* Mo2S3Se (P3m1): rVV10 cell volume per atom 19.2 Å³ per atom
* Sr2TaSnO6 (P4/mmm): MACE-MPA-0 (machine-learned potential) B0 73 GPa
* CsNaNiF6 (F-43m): PBEsol (remark: without LO-TO splitting) top zone-centre optical mode 634 cm^-1
* GeTe, 2D slab: HSE03 computed smallest direct gap 0.901 eV
* SnGeSi2O8 (C2/m): PET-MAD-S 1.6 (machine-learned potential) softest optical mode frequency at q = 0 (negative if unstable) 161.1 cm^-1
* rock-salt CdO: r2SCAN cell volume per atom 13.2 Å³ per atom [measured: volume = 12.94 Å³/atom (diffraction)]
* HfTiN2 (P4/mmm): r2SCAN (remark: doubtful: it includes the strain energy of another functional's geometry) formation energy -1.88 eV per atom
* ScPb2TaSe6 (Fm-3m): MACE-MPA-0 (machine-learned potential) cell volume per atom 26.8 Å³ per atom